DFT results

* cubic NiP2 [Pa-3]: PET-OMat-S (machine-learned potential) bulk modulus B 142 GPa
* Rh3IrAl4 [P4/mmm], +2% biaxial strain in the (110) plane: r²SCAN cell volume per atom 14 Å^3/atom
* CoPtNi3Al5 [P4mm], P4mm order with 9% unlike pairs: r²SCAN lattice parameter along the a axis 2.896 angstrom, cell parameter along the c axis 14.55 angstrom, crystallographic density D_x 7.690 g cm⁻³, ⟨d_NN⟩ 2.490 angstrom
* Ca2OF2 [P-3m1]: GGA-PBEsol electron band mass 0.47 m₀
* ordered GaAs0.4Sb0.6 [I-4m2], +2.4% uniaxial strain along [110]: evGW0@r2SCAN calculated VBM–CBM gap 0.8 eV
* CaCuAsF [P4/nmm]: r²SCAN N(E) within ~0.2 eV of E_F 0.364 states/eV per atom
* Co2Au2GaSb [P-6m2]: GGA-PBEsol cell volume per atom 15 Å^3/atom
* β-manganese dioxide, -0.75% biaxial strain in the (001) plane: HSE strain perpendicular to the (001) plane 0.469 %
* Sn2Si4C3Ge3 [Pmm2], +2% biaxial strain in the (010) plane, other dimensions held: GGA-PBEsol N(E) within ~0.4 eV of E_F 0.067 states/eV per atom, elastic strain energy 9.385 meV/atom, average in-plane stress (σ_xx + σ_yy)/2 (tensile > 0) 4.245 GPa
* KAg2PCl6 [R3]: BLYP+D3 (remark: doubtful: it includes the strain energy of another functional's geometry) heat of formation -1.1 eV/atom
* KBiF6 (potassium hexafluorobismuthate) [R-3]: HSE electron band mass 1.09 m₀
* In3Ga5As7Sb [Pm]: r²SCAN cell volume per atom 26 Å^3/atom
* Y6IrS12 [R-3]: GGA-PBEsol (remark: doubtful: two programs disagree under PBEsol) max. atomic spin moment m_s 0.341 μ_B
* ZnGa2S4 [P-3m1], on the lattice of ZnIn2S4: B1WC calculated VBM–CBM gap 1.3 eV
* Cu10AlPt [P-62m], on the lattice of Cu10AlIn: r²SCAN ⟨d_NN⟩ 2.584 angstrom, mean distance d_avg of the 12 nearest atoms from the Pt site 2.616 angstrom
* NiGe4 [P3121], -1% biaxial strain in the (0001) plane: SevenNet-0 (machine-learned potential) cell volume per atom 17 Å^3/atom
* Ag2SnCl6 [R-3], -3% biaxial strain in the (0001) plane, other dimensions held: mTASK calculated VBM–CBM gap 3.0 eV
* Ti8Al4CN3 [P-3m1], -1% uniaxial strain along [1-100]: LDA N(E) within ~0.4 eV of E_F 0.438 states/eV per atom
* LuB2C2 [P4/mbm], +1.5% shear strain between [110] and [001]: r²SCAN N(E) within ~0.2 eV of E_F 0.159 states/eV per atom, elastic strain energy 0.549 meV/atom, shear stress τ 1.239 GPa
* HfTiMoPd [P4mm]: GGA-PBEsol cell volume per atom 16 Å^3/atom
* Cd2Hg4Se3S3 [P1], +1% biaxial strain in the (010) plane: r²SCAN longest Se bond length in the first coordination shell 2.695 angstrom, strain perpendicular to the (010) plane -1.063 %
* PtNb2S4Se2 [C2/m], -1.2% biaxial strain in the (010) plane: rVV10 calculated VBM–CBM gap 0.0 eV
* C7H8S [P21]: r2SCAN+rVV10 electron band mass 1.32 m₀
* C4H5N3O2 [P1], at 2 GPa: HSE06+D3 lattice parameter along the a axis 3.878 angstrom, lattice parameter b 5.508 angstrom, cell parameter along the c axis 5.852 angstrom, crystallographic density D_x 1.753 g cm⁻³, ⟨d_NN⟩ 1.168 angstrom, shortest C nearest-neighbour distance 1.078 angstrom [experiment: C4H5N3O2 (P1): a = 3.898, b = 5.723, c = 6.267 Å (single crystal, 104.8 K, single-crystal X-ray diffraction, on the paper's own axes)]
* Nb2O5 [P-1], at 4 GPa: AK13 calculated smallest valence-to-conduction band gap at the same k-point 3.291 eV [experiment: Nb2O5 (orthorhombic, Pbam) at ambient pressure: band gap = 3.5 eV]
* Hf5CrN6 [C2/m]: r²SCAN (remark: not the ground state) lattice parameter along the a axis 5.485 angstrom, lattice parameter b 9.512 angstrom, cell parameter along the c axis 5.479 angstrom, crystallographic density D_x 12.69 g cm⁻³, ⟨d_NN⟩ 2.194 angstrom, lattice parameter β (conventional cell) 109.7 deg
* TiSe2 (titanium diselenide) [R-3m]: LDA N(E) within ~0.2 eV of E_F 0.319 states/eV per atom, mean Fermi speed 3.561 10⁵ m/s
* 3R-WS2 [R3m], +0.5% uniaxial strain along [1-100]: r2SCAN+D3(BJ) elastic strain energy 0.328 meV/atom, stress along the uniaxial loading direction (positive for tension) 1.187 GPa
* Ru3Ga2B2 [Cmmm]: r2SCAN+SOC cell volume per atom 11 Å^3/atom
* Pt2S2SeTe [P1], Cm order with 46% unlike pairs: HSE N(E) within ~0.4 eV of E_F 0.174 states/eV per atom
* GdC2 [C2/c]: rMS-RPBEl net spin moment 2.3 Bohr magnetons per atom
* Cd5ZnSe5Te [Pmm2]: M06-HF calculated smallest valence-to-conduction band gap at the same k-point 6.306 eV